Within HISS, a nanosheet of Mo4S5Se2Te (Pm) (3-layer slab) is found to have a theoretical band gap Eg of 0.97 eV. Within PBEsol, the (010) surface of Zn2HfO4 (Pbam) (4.8 Å film) is found to have a theoretical band gap Eg of 2.86 eV. HfSnTe2 (P4mm) was studied in HSE06, where its theoretical band gap Eg equals 0.00 eV. Within LDA, zinc aluminum selenide (101) (I-42m) (t_film = 9.7 Å) is found to have a theoretical band gap Eg of 1.94 eV. In the lab, bulk ZnAl2Se4 (I-4) shows a band gap of 3.52 eV (13 K, optical energy gap). PdCo3SiGe3 (010) (Cm) (t_film = 3.6 Å) was studied in HSE12s, where its theoretical band gap Eg equals 0.00 eV. Within HSE03, ZrTa2WC4 (11-20) (R3m) (t_film = 7.9 Å) is found to have a theoretical band gap Eg of 0.00 eV. Within HSE06, SrCaGe (110) (F-43m) (t_film = 13.0 Å) is found to have a theoretical band gap Eg of 0.45 eV. Sc8Te (P-62m) was studied in r²SCAN, where its theoretical band gap Eg equals 0.00 eV. Within PBEsol, Co3PtPd2 (100) (C2/m) (t_film = 5.5 Å) is found to have a theoretical band gap Eg of 0.00 eV. The (010) surface of Ag2GeSSe2 (Cmc21) (3.6 Å film) was studied in HSE06, where its theoretical band gap Eg equals 2.47 eV. Within LDA, a (100) film of VWRu (about 8 Å thick, with Os for the outermost Ru) is found to have a theoretical band gap Eg of 0.00 eV. Within DD-RSH-CAM, Mg2Cd2S2TeSe (Pm) is found to have a theoretical band gap Eg of 2.51 eV.